PBEsol run on Al2NP (P3m1, trigonal), -0.5% biaxial strain in the (0001) plane finished: a-axis length = 3.440 Å, lattice parameter c = 5.790 Å, ρ = 2.769 g/cm3, mean nearest-neighbor separation = 2.022 Å, minimum distance from N to its nearest neighbors = 1.899 Å, largest N–ligand distance in the first coordination shell = 2.043 Å
PBE run on Ba3SrNb2O9 (P-3m1, trigonal), +1.5% biaxial strain in the (0001) plane finished: a-axis length = 6.097 Å, lattice parameter c = 7.623 Å, ρ = 5.612 g/cm3, mean nearest-neighbor separation = 2.194 Å, minimum distance from Sr to its nearest neighbors = 2.430 Å, largest Sr–ligand distance in the first coordination shell = 2.430 Å
PBEsol run on InPtZn (Imma, orthorhombic), -1.2% uniaxial strain along [001] finished: a-axis length = 5.229 Å, unit-cell parameter b = 5.471 Å, lattice parameter c = 7.062 Å, ρ = 12.34 g/cm3, mean nearest-neighbor separation = 2.705 Å, minimum distance from Pt to its nearest neighbors = 2.588 Å
PBEsol run on Zn2SSe (P3m1) finished: a-axis length = 3.881 Å, lattice parameter c = 6.380 Å, ρ = 4.825 g/cm3, mean nearest-neighbor separation = 2.352 Å
PBE run on Ta2Fe3Pd (P63/mmc, hexagonal) finished: a-axis length = 4.839 Å, lattice parameter c = 8.220 Å
r²SCAN run on MoW2O9 (Cmmm, orthorhombic), +3% uniaxial strain along [001] finished: a-axis length = 7.368 Å, unit-cell parameter b = 12.75 Å, lattice parameter c = 3.909 Å, ρ = 5.497 g/cm3, mean nearest-neighbor separation = 1.910 Å, minimum distance from Mo to its nearest neighbors = 1.894 Å
PBE run on CoPd (C2/m), +1% biaxial strain in the (100) plane finished: a-axis length = 8.874 Å, unit-cell parameter b = 2.708 Å, lattice parameter c = 4.617 Å, ρ = 10.17 g/cm3, mean nearest-neighbor separation = 2.547 Å, minimum distance from Co to its nearest neighbors = 2.470 Å
PBE run on Hf3CrC2N2 (P4mm, tetragonal), -1% biaxial strain in the (001) plane finished: a-axis length = 3.186 Å, lattice parameter c = 9.010 Å, ρ = 11.61 g/cm3, mean nearest-neighbor separation = 2.167 Å, minimum distance from C to its nearest neighbors = 2.099 Å, largest C–ligand distance in the first coordination shell = 2.425 Å
PBEsol run on MgGaAlO4 (Imma, orthorhombic), -1.5% biaxial strain in the (001) plane finished: a-axis length = 5.694 Å, unit-cell parameter b = 5.770 Å, lattice parameter c = 8.400 Å, ρ = 4.453 g/cm3, mean nearest-neighbor separation = 1.936 Å, minimum distance from Al to its nearest neighbors = 1.921 Å
PBEsol run on Li2AuSn (F-43m), at 3 GPa finished: a-axis length = 6.364 Å, ρ = 8.495 g/cm3, mean nearest-neighbor separation = 2.755 Å, minimum distance from Au to its nearest neighbors = 2.755 Å, largest Au–ligand distance in the first coordination shell = 2.755 Å, volume change = -4.026 % [experimental value: Li2AuSn (F-43m) at ambient pressure: a = 6.438 Å (diffraction)]
LDA run on Pb2MgSeTe2 (P3m1, trigonal), at 3 GPa finished: a-axis length = 4.221 Å, lattice parameter c = 10.48 Å, ρ = 7.935 g/cm3, mean nearest-neighbor separation = 2.943 Å, ⟨dNN⟩ (Mg site, 6-fold coordination) = 2.838 Å
PBE run on Cd5HgTe6 (C2/m, monoclinic), at 2 GPa finished: a-axis length = 22.34 Å, unit-cell parameter b = 4.255 Å, lattice parameter c = 7.511 Å, ρ = 7.478 g/cm3, mean nearest-neighbor separation = 2.903 Å, minimum distance from Te to its nearest neighbors = 2.755 Å
PBE run on Hf2CoNi3Si4 (C222, orthorhombic) finished: a-axis length = 5.293 Å, unit-cell parameter b = 9.695 Å, lattice parameter c = 5.294 Å, ρ = 8.609 g/cm3, mean nearest-neighbor separation = 2.381 Å, minimum distance from Ni to its nearest neighbors = 2.260 Å
PBE run on trigonal Se (remark: doubtful) finished: a-axis length = 4.502 Å [experimental value: a = 4.366, c = 4.954 Å (γ, A8, 298 K)]
PBEsol run on MgZnO2 (C2/m, monoclinic), -1.5% biaxial strain in the (001) plane finished: a-axis length = 9.802 Å, unit-cell parameter b = 2.957 Å, lattice parameter c = 5.240 Å, ρ = 5.395 g/cm3, mean nearest-neighbor separation = 2.089 Å, minimum distance from Mg to its nearest neighbors = 2.079 Å
PBE+D3(BJ) run on γ-InSe (R3m), +2.25% uniaxial strain along [11-20] finished: a-axis length = 4.041 Å, lattice parameter c = 24.74 Å, ρ = 5.442 g/cm3, mean nearest-neighbor separation = 2.661 Å, minimum distance from In to its nearest neighbors = 2.660 Å, largest In–ligand distance in the first coordination shell = 2.796 Å [experimental value: unstrained InSe (rhombohedral, R3m): a = 4.02, c = 25.05 Å, density 5.59 g/cm³]
PBE run on Li4CTe6O (P-62m) finished: a-axis length = 6.422 Å, lattice parameter c = 7.940 Å, ρ = 4.809 g/cm3, mean nearest-neighbor separation = 2.388 Å
LDA run on CdZnSSe (P3m1), -1.2% uniaxial strain along [0001] finished: a-axis length = 4.016 Å, lattice parameter c = 19.55 Å, ρ = 5.269 g/cm3, mean nearest-neighbor separation = 2.397 Å, minimum distance from Zn to its nearest neighbors = 2.287 Å, largest Zn–ligand distance in the first coordination shell = 2.439 Å
r²SCAN run on NaNbN2 (R-3m, rhombohedral), +1% uniaxial strain along [1-100] finished: a-axis length = 3.147 Å, lattice parameter c = 16.82 Å, ρ = 4.999 g/cm3, mean nearest-neighbor separation = 2.204 Å, minimum distance from N to its nearest neighbors = 2.109 Å, largest N–ligand distance in the first coordination shell = 2.121 Å [experimental value: unstrained NaNbN2 (R-3m): a = 3.144, c = 16.942 Å (single crystal, single-crystal diffraction)]
PBE run on HgZnTe2 (P-4m2, tetragonal) finished: a-axis length = 4.517 Å, lattice parameter c = 6.436 Å, ρ = 6.591 g/cm3, mean nearest-neighbor separation = 2.734 Å
PBE run on YLuSi2O7 (C2, monoclinic), -0.8% biaxial strain in the (001) plane finished: a-axis length = 6.812 Å, unit-cell parameter b = 8.926 Å, lattice parameter c = 4.818 Å, ρ = 5.004 g/cm3, mean nearest-neighbor separation = 1.749 Å, minimum distance from O to its nearest neighbors = 1.638 Å
PBE run on Ca3CdF8 (Cmmm, orthorhombic) finished: a-axis length = 7.800 Å, unit-cell parameter b = 11.02 Å, lattice parameter c = 3.894 Å, ρ = 3.816 g/cm3, mean nearest-neighbor separation = 2.385 Å, minimum distance from Ca to its nearest neighbors = 2.384 Å
PBEsol run on Pb2ZrHfSe6 (Cm, monoclinic) (remark: doubtful) finished: a-axis length = 12.79 Å
PBE run on LiKBr2 (P4/mmm) finished: a-axis length = 3.777 Å, lattice parameter c = 23.04 Å, ρ = 3.120 g/cm3, mean nearest-neighbor separation = 3.270 Å
PBEsol run on 2H delafossite AuAlO2, +0.5% biaxial strain in the (0001) plane finished: a-axis length = 2.921 Å, ρ = 9.390 g/cm3, mean nearest-neighbor separation = 1.979 Å, minimum distance from Al to its nearest neighbors = 1.933 Å, largest Al–ligand distance in the first coordination shell = 1.933 Å, strain perpendicular to the (0001) plane = -0.210 %
PBE run on δ-WN (P-6m2) finished: a-axis length = 2.868 Å, lattice parameter c = 2.902 Å, ρ = 15.89 g/cm3, mean nearest-neighbor separation = 2.202 Å, minimum distance from W to its nearest neighbors = 2.202 Å, largest W–ligand distance in the first coordination shell = 2.202 Å [experimental value: a = 2.893, c = 2.826 Å (delta, hexagonal), density 15940 kg/m³ (hexagonal)]
PBEsol run on YBa2Cu3O7 (Pmmm, orthorhombic) finished: a-axis length = 3.787 Å, unit-cell parameter b = 3.867 Å, lattice parameter c = 11.50 Å, ρ = 6.568 g/cm3, mean nearest-neighbor separation = 2.069 Å, minimum distance from Y to its nearest neighbors = 2.365 Å [experimental value: a = 3.819, b = 3.883, c = 11.669 Å (295 K, on the paper's own axes), density 6.38 g/cm³ (X-ray density)]
PBE run on TiRuO4 (P-421m, tetragonal), +1% uniaxial strain along [001] finished: a-axis length = 4.648 Å, lattice parameter c = 5.937 Å, ρ = 5.513 g/cm3, mean nearest-neighbor separation = 1.945 Å, minimum distance from Ti to its nearest neighbors = 1.942 Å, largest Ti–ligand distance in the first coordination shell = 2.036 Å
PBE run on Na2Bi2S3Se (Imm2), -1.2% uniaxial strain along [010] finished: a-axis length = 5.736 Å, unit-cell parameter b = 5.725 Å, lattice parameter c = 11.98 Å, ρ = 5.395 g/cm3, mean nearest-neighbor separation = 2.838 Å, minimum distance from Na to its nearest neighbors = 2.864 Å
PBE+U run on Ag3VO4 (C2/c, monoclinic) finished: a-axis length = 10.50 Å, unit-cell parameter b = 5.118 Å, lattice parameter c = 10.25 Å, lattice parameter β (conventional cell) = 116.5 ° [experimental value: a = 10.188, b = 4.975, c = 10.201 Å (single crystal, 153 K, single-crystal X-ray diffraction, on the paper's own axes)]
PBEsol run on SnSiO4 (Cmmm, orthorhombic), -3% biaxial strain in the (100) plane finished: a-axis length = 6.368 Å, unit-cell parameter b = 6.243 Å, lattice parameter c = 2.868 Å, ρ = 6.138 g/cm3, mean nearest-neighbor separation = 1.826 Å, minimum distance from O to its nearest neighbors = 1.773 Å
rev-vdW-DF2 run on AlBN2 (Amm2, orthorhombic) finished: a-axis length = 2.790 Å, unit-cell parameter b = 6.147 Å, lattice parameter c = 4.999 Å, ρ = 2.549 g/cm3, mean nearest-neighbor separation = 1.538 Å, minimum distance from N to its nearest neighbors = 1.421 Å